When RbFeF3 (Pm-3m) is calculated with LDA (remark: not the ground state), the largest atomic spin magnetic moment is 3.311 μ_B. Measurements on RbFeF3 (Pm-3m) find an ordered moment of 4.6 μB (for Fe).

We ran GGA-PBE on TaMo (Cmmm, No. 65) and found that its lowest zone-centre optic mode frequency (negative when imaginary) is 165.8 cm-1.

When a sheet of SnO is calculated with GGA-PBE, the ionization potential (IP) is 5.45 eV.

We ran GGA-PBEsol on rock salt hafnium carbide (-3% isotropic strain within the (001) plane) and found that its mean atomic volume is 11.6 Å^3/atom.

We ran LDA on W2SSeTe2 (P3m1) (at 0.5 GPa) and found that its me* is 0.43 m_e.

When In2GaP2As (P3m1, No. 156) is calculated with GW (G0W0@PBE), the theoretical electronic band gap is 0.80 eV.

When magnetite (ferroferric oxide) (Fd-3m, No. 227) (uniaxially strained by +2% along [001]) is calculated with GGA-PBEsol, the mean atomic volume is 10.1 Å^3/atom. Experiment gives unstrained Fe3O4 (Fd-3m) a volume of 10.57 Å³/atom (293 K, diffraction).

We ran GGA-PBE on B2 TiRu (Pm-3m, No. 221) (at a pressure of 4.5 GPa) (remark: without LO-TO splitting) and found that its ω_max(Γ) is 229 cm-1.

We ran r²SCAN on CoCuAl5 (Cm) and found that its electronic density of states near the Fermi level (within about 0.2 eV) is 0.411 states/eV per atom.

We ran LDA on SnSi2Ge3 (I-4m2) (+3% biaxial strain in the (001) plane) and found that its mean atomic volume is 23.4 Å^3/atom.

We ran vdW-DF on Li2TaNbO6 (C2/c) (remark: doubtful: it includes the strain energy of another functional's geometry) and found that its heat of formation is -2.79 eV/atom.

When HfNb2V3N6 (P3m1) (+1% uniaxial strain along [11-20]) is calculated with GGA-PBE, the average Poisson strain is -0.225 %.

When ordered Hf0.5Ti0.5VO4 (Imm2, No. 44) (-0.8% isotropic strain within the (001) plane) is calculated with LDA, the electronic density of states near the Fermi level (within about 0.4 eV) is 0.364 states/eV per atom, the spin polarisation in the vicinity of the Fermi level is 68.26 %, the largest atomic spin magnetic moment is 0.744 μ_B, the strain energy per atom is 1.897 meV atom⁻¹ and the avg. in-plane stress (+ = tension) is -3.419 GPa.

When rutile magnesium fluoride is calculated with PW91, the harmonic mean of the directional hole effective masses is 3.141 m_e.

When ordered Sn0.2Si0.8 (Cm, No. 8) (+1% isotropic strain within the (010) plane) is calculated with WC, the mean atomic volume is 23.1 Å^3/atom.

When ordered Cd0.5Zn0.5Te0.25Se0.75 (Fmm2, No. 42) is calculated with Stillinger-Weber (force field), the mean atomic volume is 26.6 Å^3/atom.